We ran vdW-DF-C09 on SiC (silicon carbide) (R-3m) and found that its formation energy is 0.45 eV/atom. When SiC (β, cubic, F-43m) is measured, the formation enthalpy is -65.3 kJ/mol (298 K).
We ran PBEsol on TaBGe<sub>2</sub> (R3m) and found that its formation energy is 0.13 eV/atom.
We ran LAK on intermetallic La<sub>3</sub>Pt<sub>2</sub> (R-3) (remark: doubtful: it includes the strain energy of another functional's geometry) and found that its formation energy is -1.11 eV/atom.
We ran PET-OMat-S (machine-learned potential) on the zirconium titanium platinum silicide ZrTi<sub>2</sub>PtSi<sub>4</sub> (Pm) and found that its formation energy is -0.63 eV/atom.
We ran PBEsol on SrGa2H2 (P-3m1) and found that its formation energy is -0.47 eV/atom.
We ran AM05 on the scandium indium gallium oxide ScInGa<sub>2</sub>O<sub>6</sub> (R3) (remark: doubtful: it includes the strain energy of another functional's geometry) and found that its formation energy is -2.14 eV/atom.
We ran TPSS on Ti3Ta3Al2C4 (P3m1) (remark: doubtful: it includes the strain energy of another functional's geometry) and found that its formation energy is -0.80 eV/atom.
We ran PBE on intermetallic PtCoAl<sub>2</sub> (P4/mmm) and found that its formation energy is -0.77 eV/atom.
We ran PET-MAD-S 1.6 (machine-learned potential) on ordered Zn<sub>0.5</sub>Cd<sub>0.5</sub>In<sub>2</sub>Se<sub>4</sub> (C2) and found that its formation energy is -0.74 eV/atom.
We ran PBEsol on the cesium copper selenide CsCu<sub>4</sub>Se<sub>3</sub> (P4/mmm) and found that its formation energy is -0.37 eV/atom.
We ran SCAN on Cd2SeTe (R3m) (remark: doubtful: it includes the strain energy of another functional's geometry) and found that its formation energy is -0.57 eV/atom.
We ran SevenNet-l3i5 (machine-learned potential) on the barium tin hafnium oxide BaSnHf<sub>2</sub>O<sub>6</sub> (P4/mmm) and found that its formation energy is -2.90 eV/atom.
We ran PBE on ordered In<sub>0.75</sub>Ga<sub>0.25</sub>P<sub>0.5</sub>As<sub>0.5</sub> (Pm) and found that its formation energy is -0.25 eV/atom.
When CoNi3Al4 (R3) is calculated with PBE, the formation energy is -0.57 eV/atom.
We ran MACE-MPA-0 (machine-learned potential) on LiHP<sub>2</sub>O<sub>6</sub> (R32) and found that its formation energy is -1.58 eV/atom.
When the calcium mercury germanide Ca<sub>2</sub>Hg<sub>3</sub>Ge (R-3m) is calculated with SCAN (remark: doubtful: it includes the strain energy of another functional's geometry), the formation energy is -0.38 eV/atom.
When ordered In<sub>0.25</sub>Ga<sub>0.25</sub>Al<sub>0.5</sub>Sb (P3m1) (P3m1 order with 30% unlike pairs) is calculated with PBEsol+D3(BJ) (remark: doubtful: it includes the strain energy of another functional's geometry), the formation energy is -0.01 eV/atom.
We ran PBEsol on ordered SnZr<sub>0.5</sub>Ti<sub>0.5</sub>O<sub>3</sub> (P4mm) and found that its formation energy is -2.41 eV/atom.
We ran SCAN on ordered In<sub>0.75</sub>Al<sub>0.25</sub>Sb (R3m) (remark: doubtful: it includes the strain energy of another functional's geometry) and found that its formation energy is -0.17 eV/atom.
We ran PBE on the rubidium nickel gold silicide Rb<sub>4</sub>NiAu<sub>6</sub>Si<sub>2</sub> (R-3m) and found that its formation energy is -0.28 eV/atom.
When the manganese platinum arsenide MnPtAs (P4<sub>2</sub>/mmc) is calculated with revTPSS (remark: doubtful: it includes the strain energy of another functional's geometry), the formation energy is -0.11 eV/atom.
When ordered InAs<sub>0.625</sub>Sb<sub>0.375</sub> (Cm) is calculated with vdW-DF-cx, the formation energy is -0.12 eV/atom.
When a freestanding sheet of Cd<sub>2</sub>PI is calculated with PET-OMat-S (machine-learned potential), the formation energy is -0.29 eV/atom.
We ran r2SCAN on Cu<sub>2</sub>ZnGeTe<sub>4</sub> (I-42m) and found that its formation energy is -0.24 eV/atom.
When La2CH2 (I-4m2) is calculated with PBEsol, the formation energy is -0.08 eV/atom.
When GeBi<sub>2</sub>Te<sub>4</sub> (I-4m2) is calculated with LAK (remark: doubtful: it includes the strain energy of another functional's geometry), the formation energy is 0.10 eV/atom. Experiment gives GeBi2Te4 (alloy, R-3m) a formation enthalpy of -114 kJ/mol, or -0.1688 eV/atom (quantitative DTA).
When antiperovskite Cr<sub>3</sub>GaN (Pm-3m) is calculated with PBE, the formation energy is -0.24 eV/atom.
When the titanium zirconium selenide TiZr<sub>2</sub>Se<sub>6</sub> (R-3) is calculated with LDA, the formation energy is -1.33 eV/atom.
When ordered Na<sub>0.5</sub>Li<sub>0.5</sub>O (P6<sub>3</sub>/mmc) is calculated with r2SCAN (remark: doubtful), the formation energy is -1.20 eV/atom.
We ran PET-MAD-S 1.6 (machine-learned potential) on ordered Ge<sub>0.5</sub>Si<sub>2.5</sub>N<sub>4</sub> (I-4) and found that its formation energy is -1.03 eV/atom.
When ordered Cd<sub>0.5</sub>Zn<sub>0.5</sub>Te (R-3m) is calculated with PBE (remark: doubtful: it includes the strain energy of another functional's geometry), the formation energy is -0.22 eV/atom.
When AlN (aluminum nitride) (P6<sub>3</sub>/mmc) is calculated with PET-MAD-S 1.6 (machine-learned potential), the formation energy is -1.34 eV/atom. When AlN (P63mc) is measured, the formation enthalpy is -318 kJ/mol, or -1.648 eV/atom (298.15 K).